Calculated properties

Within MACE-MPA-0 (machine-learned potential), ordered Ta0.5Nb0.5P (space group Imm2, orthorhombic) (+0.5% uniaxial strain parallel to [010]) (remark: without LO-TO splitting) is found to have a top zone-centre optical mode of 307 cm⁻¹.

Within r2SCAN, ordered Ge2.5Si0.5N4 (space group I-4, tetragonal) (remark: without LO-TO splitting) is found to have a top zone-centre optical mode of 887 cm⁻¹.

wurtzite CdS (space group P63mc) (+6.75% shear strain between [0001] and [1-100]) was studied in Stillinger-Weber (force field) (remark: without LO-TO splitting), where its top zone-centre optical mode equals 387 cm⁻¹. Measurements on CdS (F-43m) find a highest zone-centre phonon of 246 cm⁻¹ (film, 4.1 nm, 100 K, in situ resonant Raman).

Within SevenNet-l3i5 (machine-learned potential), Ca1 O6 Pb2 Te1 (space group Fm-3m, cubic) (remark: without LO-TO splitting) is found to have a top zone-centre optical mode of 738 cm⁻¹.

Within PBE, In2AlN3 (space group P-3m1) (at 2 GPa) (remark: without LO-TO splitting) is found to have a top zone-centre optical mode of 594 cm⁻¹.

Within PBEsol, Ni3Si (space group Pm-3m) (remark: without LO-TO splitting) is found to have a top zone-centre optical mode of 337 cm⁻¹.

Cd2 F6 Mg1 (space group P-3m1, trigonal) was studied in PBEsol (remark: without LO-TO splitting), where its top zone-centre optical mode equals 442 cm⁻¹.

Cd1 Pb3 Te4 (space group R-3m, rhombohedral) was studied in PBEsol (remark: without LO-TO splitting), where its top zone-centre optical mode equals 119 cm⁻¹.

Within PET-OMat-S (machine-learned potential), As4 B2 Ba3 (space group P2_12_12_1, orthorhombic) (remark: without LO-TO splitting) is found to have a top zone-centre optical mode of 1007 cm⁻¹.

La1 Na1 O6 Ru2 (space group P4/mmm, tetragonal) was studied in MACE-MPA-0 (machine-learned potential) (remark: without LO-TO splitting), where its top zone-centre optical mode equals 723 cm⁻¹.

Within PBEsol, I3 Pb1 Tl1 (space group Pm-3m, cubic) (remark: without LO-TO splitting) is found to have a top zone-centre optical mode of 102 cm⁻¹.

Mo1 Pt1 (space group P-6m2, hexagonal) ((0001) in-plane biaxial strain of -3%) was studied in PBEsol (remark: doubtful: differences from other cells or methods may come from unequal k-meshes, smearings or other settings; without LO-TO splitting), where its top zone-centre optical mode equals 212 cm⁻¹.

Within MACE-MPA-0 (machine-learned potential), In1 Li1 S1 (space group P4/mmm, tetragonal) (remark: without LO-TO splitting) is found to have a top zone-centre optical mode of 299 cm⁻¹.

Within MACE-MPA-0 (machine-learned potential), ordered Mg0.5Zn0.5Se (space group Pmc2_1, orthorhombic) (remark: without LO-TO splitting) is found to have a top zone-centre optical mode of 267 cm⁻¹.

layered perovskite Cs3Sb2Br9 (+2% uniaxial strain parallel to [1-100]) was studied in WC (remark: without LO-TO splitting), where its top zone-centre optical mode equals 211 cm⁻¹. In the lab, unstrained Cs3Sb2Br9 (layered vacancy-ordered perovskite, P-3m1) shows a highest zone-centre phonon of 210 cm⁻¹ (powder, 300 K, Raman spectroscopy).

An ultrathin sheet of Bi2 Se1 Te2 was studied in PET-OMat-S (machine-learned potential) (remark: without LO-TO splitting), where its top zone-centre optical mode equals 155 cm⁻¹.